Simulation summary

crystal, space group, functional, result, measured
Si–CH₂–Si(NH)(O) dimer capped with H₂N– (left) and –H (right) at a strain of −1%, -, "VASP (PBE, half hole)", N 1s core-level shift 0.04 eV; Si 2p binding energy shift of the right atom 2.24 eV, -
MnCuSb, F-43m, r2SCAN meta-GGA, largest local moment 4.20 μ_B; μ_0M 0.00 T; modulus of the electron spin polarization P(E_F) 0.0 %; energy advantage of parallel spin alignment over the best alternative arrangement -46 meV per magnetic atom, "ordered moment = 3.9 μB (cubic half-Heusler, for Mn)"
CaLa2Cu3Si3, P-6m2, r2SCAN meta-GGA, mean atomic volume 21 Å^3/atom, -
Ba₂Ir, I4/mcm, GGA-PBE, total magnetic moment per atom 0.0 μB per atom, -